Simulation summary

[rVV10] HfZrPtSe6 (P3m1): volume per atom = 25 Å3/atom
[r²SCAN] Lu2Se3 (P-3m1): volume per atom = 28 Å3/atom
[AM05] ordered Cs0.5Na0.5S (Imm2): volume per atom = 36 Å3/atom
[r²SCAN+SOC] L21 NbRu2Al, +0.8% uniaxial strain along [001]: volume per atom = 15 Å3/atom; vs measured: unstrained NbRu2Al (Fm-3m): volume = 14.43 Å³/atom (diffraction)
[LDA] Ba2AuP (Fm-3m): volume per atom = 28 Å3/atom
[r²SCAN] KTl2AlF6 (Fm-3m): volume per atom = 16 Å3/atom
[PBEsol] wurtzite ZnTe (P63mc), at 0.5 GPa: volume per atom = 28 Å3/atom; vs measured: ZnTe (P63mc) at ambient pressure: volume = 27.59 Å³/atom (diffraction)
[r²SCAN] CsRb2Ir3O6 (Cm): volume per atom = 14 Å3/atom
[PET-OMat-S (machine-learned potential)] In3AlSb3As (Cm): volume per atom = 33 Å3/atom
[r²SCAN] Cs2Zn2AsSb (P-6m2): volume per atom = 34 Å3/atom
[r²SCAN] Cd3Be2S4Se (R3m): volume per atom = 21 Å3/atom
[r²SCAN] YBi3O4Se2 (Amm2), -1% biaxial strain in the (001) plane: volume per atom = 18 Å3/atom
[HSE06] Ga4AlPSb4 (R3m): volume per atom = 27 Å3/atom
[vdW-DF2] Ti2RuSi2 (C2/m): volume per atom = 16 Å3/atom
[PBEsol] ordered SrS0.25Se0.75 (P4/mmm): volume per atom = 29 Å3/atom
[HSE06] SrCa2NP (P4/mmm): volume per atom = 22 Å3/atom